First-principles data

1. LiO in P-6m2, neutral O vacancy, 48-atom cell: hybrid DFT (HSE06) theoretical largest E$_g$ near the Fermi energy 4.203 eV, theoretical HOMO-LUMO gap 4.203 eV; vs experiment: undoped LiO (P63/mmc): optical gap = 3.0 eV (powder, 295 K, UV/Vis diffuse reflectance)
2. orthorhombic CoH$_3$Lu in No. 63: MACE-MPA-0 (machine-learned potential) formation enthalpy -0.6 eV per atom
3. AlCo$_2$Mn, thin (110)-oriented layer, about 10 Å thick, with Zn for the outermost Al: DFT (PBEsol) electronic density of states near the Fermi level (within about 0.2 eV) 1.029 states/eV per atom, electron spin polarization in an energy window around E$_F$ 36.80 %, maximum site-projected spin moment 2.968 μB
4. InGa5Al2P8 in Pm, neutral P interstitial, 32-atom cell, from the pure elements: hybrid DFT (HSE06) (remark: doubtful: it includes the strain energy of another functional's geometry) energy of formation 3.9 eV
5. triclinic AsInPd$_3$ in No. 1, Hg$_\text{In}$ defect (site 1 of 2), 1 in 6: hybrid DFT (HSE06) (remark: doubtful: it includes the strain energy of another functional's geometry) ΔE$_{sub}$ 0.9 eV
6. AlSCl in P21/m, neutral Cl vacancy, 48-atom cell: r²SCAN+D3(BJ)-ATM theoretical largest E$_g$ near the Fermi energy 1.934 eV, theoretical HOMO-LUMO gap 1.934 eV
7. V2S3 in P-1, Se substituting for S (site 2 of 3), 1 in 18: SevenNet-l3i5 (machine-learned potential) (remark: doubtful) ΔE$_{sub}$ 0.5 eV
8. (1 0 0)-oriented monoclinic C$_3$Mg$_2$ surface in No. 12, 18.6 Å film: mBEEF γ$_{surf}$ 1.7 J m⁻²
9. trigonal As$_2$In$_6$PSb$_3$ in No. 156, Te$_\text{As}$ defect (site 2 of 2), 1 in 6: DFT (r2SCAN) cell parameter a 4.496 angstrom, lattice parameter c 21.90 angstrom, ⟨d⟩ from the doped site to its 4 NNs 2.944 angstrom, volume change per atom 1.968 %
10. monoclinic Ge$_2$S$_4$Sc$_8$SiSn in No. 12: DFT (PBEsol) theoretical density 4.243 g/cm^3, ⟨d$_{NN}$⟩ 2.628 angstrom, cell parameter a 12.89 angstrom, length of lattice vector b 7.437 angstrom, lattice parameter c 7.683 angstrom, angle between the a and c axes of the conventional cell 124.0 deg
11. orthorhombic AlB$_2$P$_3$ in No. 25, neutral Va$_\text{P}$ defect (next to 4 B), 48-atom cell: DFT (r2SCAN) average outward displacement of the defect's nearest neighbors 0.432 angstrom, largest atomic shift in the host crystal 0.471 angstrom
12. Si in Ia-3, Ge substituting for Si, 1 in 64: DFT-LDA theoretical HOMO-LUMO gap 0.000 eV
13. (1 0 0)-oriented tetragonal AgCl$_2$Cs surface, 9.9 Å film: DFT (r2SCAN) VBM depth below vacuum 5.6 eV
14. (0 1 0)-oriented triclinic Mg$_2$O$_7$Ta$_2$ surface in No. 2, 15.4 Å film: TASK VBM depth below vacuum 6.9 eV
15. (1 0 0)-oriented orthorhombic AlCaCu surface in No. 62, 14.0 Å film: DFT (r2SCAN) electronic density of states near the Fermi level (within about 0.2 eV) 0.402 states/eV per atom
16. MgYbGa4 in P-6m2, (11-20) surface, 10.9 Å film: r²SCAN+SOC electronic density of states near the Fermi level (within about 0.2 eV) 1.327 states/eV per atom